Computed values

| Compound | Symmetry | Case | experiment | Theory | Result |
|---|---|---|---|---|---|
| Li3TaNb2Co3Al3 | Imm2 | 100% unlike-species pairs, Imm2 ordering | - | DFT (r2SCAN) | lattice parameter along the a axis 4.180 angstrom; cell parameter along the b axis 12.54 angstrom; length of lattice vector c 5.913 angstrom; calculated density 6.912 g/cc; average distance from each atom to its closest neighbor 2.553 angstrom |
| Al5P4Sb | R3m | - | - | DFT (r2SCAN) | lattice parameter along the a axis 3.963 angstrom; length of lattice vector c 48.75 angstrom; calculated density 2.860 g/cc; average distance from each atom to its closest neighbor 2.392 angstrom |
| PdNi3 | C2/m | ferromagnetically ordered | - | DFT-PBEsol | lattice parameter along the a axis 8.363 angstrom; cell parameter along the b axis 2.574 angstrom; length of lattice vector c 4.377 angstrom; calculated density 10.14 g/cc; average distance from each atom to its closest neighbor 2.481 angstrom; lattice parameter β (conventional cell) 100.9 ° |
| C6Al2Cl10N2S4 | P-1 | -1% uniaxial strain along [001] | C6Al2Cl10N2S4 (P-1): a = 7.202, b = 7.229, c = 11.284 Å (293 K, X-ray diffraction, on the paper's own axes) | HSE06+D3 | lattice parameter along the a axis 7.303 angstrom; cell parameter along the b axis 7.305 angstrom; length of lattice vector c 11.21 angstrom; calculated density 1.911 g/cc; average distance from each atom to its closest neighbor 1.757 angstrom; minimum distance from S to its nearest neighbors 1.544 angstrom |
| Y2Mn2CSi2 | C2/m | spin-unpolarized | - | DFT-PBEsol | lattice parameter along the a axis 10.50 angstrom; cell parameter along the b axis 3.836 angstrom; length of lattice vector c 6.765 angstrom; calculated density 5.540 g/cc; average distance from each atom to its closest neighbor 2.157 angstrom |
| ScNbCN | P-6m2 | - | - | DFT (r2SCAN) | lattice parameter along the a axis 3.130 angstrom; length of lattice vector c 10.70 angstrom; calculated density 5.999 g/cc; average distance from each atom to its closest neighbor 2.238 angstrom |
| LuCoGa5 | P4/mmm | uniaxial [110] strain of -1.6% | unstrained LuCoGa5 (HoCoGa5 type, P4/mmm): a = 4.146, c = 6.708 Å | DFT (r2SCAN) | lattice parameter along the a axis 4.125 angstrom; length of lattice vector c 6.694 angstrom; calculated density 8.496 g/cc; average distance from each atom to its closest neighbor 2.557 angstrom; minimum distance from Ga to its nearest neighbors 2.426 angstrom; distance from gallium to the furthest atom in its first coordination sphere 2.948 angstrom |
| C4H4As8 | P21/c | at 4 GPa | - | DFT (r2SCAN) | lattice parameter along the a axis 9.905 angstrom; cell parameter along the b axis 5.914 angstrom; length of lattice vector c 11.70 angstrom; calculated density 4.384 g/cc; average distance from each atom to its closest neighbor 1.625 angstrom; minimum distance from H to its nearest neighbors 1.086 angstrom |
| C10H5Cl2NO2 | P-1 | at p = 3 GPa | C10H5Cl2NO2 (P-1): a = 7.5, b = 8.402, c = 8.732 Å (single crystal, 173 K, single-crystal X-ray diffraction, on the paper's own axes) | HSE06+D3 | lattice parameter along the a axis 7.152 angstrom; cell parameter along the b axis 7.635 angstrom; length of lattice vector c 8.435 angstrom; calculated density 2.013 g/cc; average distance from each atom to its closest neighbor 1.237 angstrom; minimum distance from H to its nearest neighbors 1.042 angstrom |
| Na2CrO4 | R-3 | +1% (0001) biaxial strain | unstrained Na2CrO4 (orthorhombic, Cmcm): density 2.723 g/cm³ (298 K) | DFT (r2SCAN) | lattice parameter along the a axis 14.93 angstrom; length of lattice vector c 9.884 angstrom; calculated density 2.536 g/cc; average distance from each atom to its closest neighbor 1.827 angstrom; minimum distance from O to its nearest neighbors 1.638 angstrom; distance from oxygen to the furthest atom in its first coordination sphere 1.650 angstrom |
| Ta3NbFe4Co4Ga4 | P-43m | at 4 GPa | - | DFT-PBEsol | lattice parameter along the a axis 5.828 angstrom; calculated density 11.52 g/cc; average distance from each atom to its closest neighbor 2.522 angstrom; minimum distance from Ta to its nearest neighbors 2.522 angstrom; distance from tantalum to the furthest atom in its first coordination sphere 2.524 angstrom; volume change -1.639 % |
| MoW3Te8 | Imm2 | - | - | r²SCAN+rVV10 | lattice parameter along the a axis 3.546 angstrom; cell parameter along the b axis 28.45 angstrom; length of lattice vector c 6.142 angstrom; calculated density 8.941 g/cc; average distance from each atom to its closest neighbor 2.725 angstrom; minimum distance from W to its nearest neighbors 2.723 angstrom |
| InAl5As3P3 | P3m1 | - | - | hybrid DFT (HSE06) | lattice parameter along the a axis 3.986 angstrom; length of lattice vector c 19.59 angstrom; calculated density 3.496 g/cc; average distance from each atom to its closest neighbor 2.411 angstrom; minimum distance from P to its nearest neighbors 2.370 angstrom; distance from phosphorus to the furthest atom in its first coordination sphere 2.417 angstrom |
| FeCo5 | Cmmm | - | - | DFT (r2SCAN) | lattice parameter along the a axis 3.509 angstrom; cell parameter along the b axis 10.68 angstrom; length of lattice vector c 3.517 angstrom; calculated density 8.834 g/cc; average distance from each atom to its closest neighbor 2.458 angstrom |
| Pd4AuIn | C2/m | -1.6% (001) biaxial strain | - | DFT (r2SCAN) | lattice parameter along the a axis 8.788 angstrom; cell parameter along the b axis 3.887 angstrom; length of lattice vector c 5.870 angstrom; calculated density 12.79 g/cc; average distance from each atom to its closest neighbor 2.778 angstrom; minimum distance from In to its nearest neighbors 2.770 angstrom |
| Cs3OsO4 | I4/mmm | - | - | DFT (r2SCAN) | lattice parameter along the a axis 6.850 angstrom; length of lattice vector c 7.903 angstrom; calculated density 5.848 g/cc; average distance from each atom to its closest neighbor 2.323 angstrom |
| Fe2CoPd3Ni2 | R3m | at p = 1.5 GPa | - | DFT (r2SCAN) | lattice parameter along the a axis 2.641 angstrom; length of lattice vector c 50.46 angstrom; calculated density 9.923 g/cc; average distance from each atom to its closest neighbor 2.526 angstrom; minimum distance from Pd to its nearest neighbors 2.611 angstrom; distance from palladium to the furthest atom in its first coordination sphere 2.834 angstrom |
| 8H-ZnS | - | +1.2% (11-20) biaxial strain | unstrained ZnS (8H, P63mc): a = 3.82, c = 24.96 Å; unstrained ZnS (phase not stated): density 4.1 g/cm³ | hybrid DFT (HSE06) | lattice parameter along the a axis 3.859 angstrom; length of lattice vector c 25.36 angstrom; calculated density 3.998 g/cc; average distance from each atom to its closest neighbor 2.356 angstrom; minimum distance from Zn to its nearest neighbors 2.355 angstrom; distance from zinc to the furthest atom in its first coordination sphere 2.369 angstrom |
| Ga4PAsSb2 | Amm2 | at p = 0.5 GPa | - | hybrid DFT (HSE06) | lattice parameter along the a axis 4.122 angstrom; cell parameter along the b axis 8.246 angstrom; length of lattice vector c 11.70 angstrom; calculated density 5.247 g/cc; average distance from each atom to its closest neighbor 2.478 angstrom; minimum distance from Ga to its nearest neighbors 2.419 angstrom |
| Sn9Si7 | P3m1 | +0.75% (0001) biaxial strain | - | DFT (r2SCAN) | lattice parameter along the a axis 4.307 angstrom; length of lattice vector c 28.30 angstrom; calculated density 4.620 g/cc; average distance from each atom to its closest neighbor 2.589 angstrom; minimum distance from Si to its nearest neighbors 2.349 angstrom; distance from silicon to the furthest atom in its first coordination sphere 2.636 angstrom |
| BaSr2Hg4 | Immm | - | - | DFT (r2SCAN) | lattice parameter along the a axis 4.313 angstrom; cell parameter along the b axis 5.033 angstrom; length of lattice vector c 21.31 angstrom; calculated density 8.003 g/cc; average distance from each atom to its closest neighbor 3.172 angstrom |
| eta-AuSn4 | Ccce | +2.4% uniaxial strain along [100] | AuSn4 (Ccce): a = 6.516 Å (298 K, Bond X-ray diffractometry, on the paper's own axes); unstrained AuSn4 (Aea2): density 8.931 g/cm³ (297.8 K, specific gravity of alloy at this composition) | DFT (r2SCAN) | lattice parameter along the a axis 6.648 angstrom; cell parameter along the b axis 11.85 angstrom; length of lattice vector c 6.524 angstrom; calculated density 8.685 g/cc; average distance from each atom to its closest neighbor 2.897 angstrom; minimum distance from Au to its nearest neighbors 2.897 angstrom |
| ZrNb2Mn | P4/mmm | - | - | DFT (r2SCAN) | lattice parameter along the a axis 3.085 angstrom; length of lattice vector c 7.293 angstrom; calculated density 7.944 g/cc; average distance from each atom to its closest neighbor 2.748 angstrom; minimum distance from Nb to its nearest neighbors 2.641 angstrom; distance from niobium to the furthest atom in its first coordination sphere 3.085 angstrom |
| NbWSe5 | P21/m | +0.8% biaxial strain in the (100) plane | - | r²SCAN+rVV10 | lattice parameter along the a axis 9.411 angstrom; cell parameter along the b axis 3.474 angstrom; length of lattice vector c 10.33 angstrom; calculated density 7.181 g/cc; average distance from each atom to its closest neighbor 2.512 angstrom; minimum distance from W to its nearest neighbors 2.510 angstrom |